TiSiO4 (Cmmm) | GW (G0W0 from PBEsol) | calculated direct band gap 2.892 eV
Mg3S2Se (P3m1, #156) | LDA (remark: without LO-TO splitting) | top zone-centre optical mode 379 1/cm
TaW3Se6Te2 (P-6m2, #187) | optB88-vdW | E_f -0.45 eV atom⁻¹
AlGa3P4 (Amm2, #38), at 6 GPa | rSCAN | directionally averaged hole effective mass (harmonic mean) 0.268 m_0
M'-lutetium tantalate (P2/c, #13) | MACE-MPA-0 (machine-learned potential) (remark: doubtful: it relaxed to a cell whose proportions differ from the given one's by over 8%) | atomic volume 12.6 A^3/atom [measured: volume = 11.92 Å³/atom (diffraction)]
ScGaMgO4 (Imma, #74), keeping the MgGaAlO4 lattice | PBEsol | directionally averaged hole effective mass (harmonic mean) 1.103 m_0
IrCuAl4 (P4/mmm) | PBE | atomic volume 17.1 A^3/atom
Sn3Si2GeO12 (P2, #3), at 5 GPa | HSE06@PBE | calculated direct band gap 3.721 eV
AlNi2VO6 (R3, #146) | BLYP (remark: doubtful) | directionally averaged hole effective mass (harmonic mean) 2.081 m_0
Cr4In2O9 (Pbam, #55) | PBE+U | E_f -1.96 eV atom⁻¹
SbInNi2O6 (R3), +2% biaxial strain in the (0001) plane | HSE03 | calculated energy gap 2.25 eV
MnCoFe6 (Pmm2), at 16 GPa | PBEsol | largest Mn–ligand distance in the first coordination shell 2.413 Å | relative change in volume ΔV/V0 -4.429 %
MnW3 (Pm-3n, #223) | MACE-MPA-0 (machine-learned potential) | compression modulus 125 GPa
hafnium orthosilicate (HfSiO4) (F-43m, #216), at 1.5 GPa | PBE | atomic volume 23.0 A^3/atom [measured: HfSiO4 (I41/amd) at ambient pressure: volume = 10.73 Å³/atom (diffraction)]
MoW3S4Se4 (Cm, #8), +4.5% [001]/[010] shear strain | r2SCAN+rVV10 | calculated direct band gap 1.417 eV
Hf2MoC3 (P6_3mc, #186) | PBEsol | E_f -0.07 eV atom⁻¹
TiSi (Cmmm), +1.6% uniaxial strain along [001] | PBEsol | calculated energy gap 0.00 eV [measured: unstrained TiSi (Pnma): band gap = 0 eV (metallic, no gap)]
Bi2SnTe4 (Cmme, #67) | PET-OMAD-S (machine-learned potential) | E_f -0.13 eV atom⁻¹ [measured: Bi2SnTe4 (R-3m): formation enthalpy = -170.5 kJ/mol (298 K, EMF)]
Ti3CN2 (P-3m1, #164), biaxially strained by +1% in the (0001) plane | GFN1-xTB (tight binding) | atomic volume 9.5 A^3/atom
Cd2Sb2O5 (P-3m1) | rev-vdW-DF2 | a-axis length 3.461 Å | c lattice constant 12.79 Å | density ρ 6.861 g/cm3 | average nearest-neighbor distance 2.306 Å
CoNbB (P-62m, #189) | PBEsol (remark: doubtful) | electron spin polarization in an energy window around EF 10.80 % | max. atomic spin moment ms 0.189 μB
NbBa2InO6 (P4/mmm, #123), at 4.5 GPa | MACE-MPA-0 (machine-learned potential) | atomic volume 14.6 A^3/atom
SnSi5C6 (P3m1, #156) | PBEsol | directionally averaged hole effective mass (harmonic mean) 0.607 m_0
HgCd2Te3 (I-4m2, #119) | revPBE (remark: doubtful: the gap is so narrow that the bands may be crossed or inverted) | calculated direct band gap 0.059 eV
AuYRb2Cl6 (Fm-3m, #225) | PBE | a-axis length 10.76 Å | density ρ 3.575 g/cm3 | average nearest-neighbor distance 2.877 Å
SnGeSeTe, nanosheet, uniaxially strained by -0.8% along a shortest lattice vector | LDA | calculated energy gap 0.48 eV
MoW2Ge3Si3 (Cm, #8), (001) biaxial strain, ε∥ = +1.5%, ε⊥ = 0 | PBE | average nearest-neighbor distance 2.640 Å | smallest first-neighbour distance of silicon 2.599 Å | largest Si–ligand distance in the first coordination shell 2.803 Å
VNaPO5 (C2/c, #15), nonmagnetic calculation | AM05 | DOS within ~0.4 eV of EF 0.470 states/eV per atom | relative energy vs. FM start 185.3 meV per V atom
LiScBi2O7 (C2) | LDA | frequency of the lowest Γ-point optical mode (negative values denote imaginary frequencies) 42.76 1/cm
ZrSi3O8 (P-4m2, #115) | HSE06@PBE | calculated energy gap 6.39 eV
AgCuRu (P3m1) | PBEsol | atomic volume 13.8 A^3/atom
w-boron nitride (P6_3mc, #186), biaxially strained by -0.8% in the (10-10) plane | PET-OMat-S (machine-learned potential) | ΔE vs. the undeformed cell 2.388 meV per atom | average in-plane normal stress (+ tensile, − compressive) -8.183 GPa